First-principles data

Crystal; Case; Method; Electron affinity [eV]; measured
monoclinic SnCsCl3; (001) facet, 15.3 Å thick film; hybrid DFT (HSE06); 2.72; SnCsCl3 (Pm-3m): electron affinity = 3.47 eV (film, IPES aligned with DFT DOS)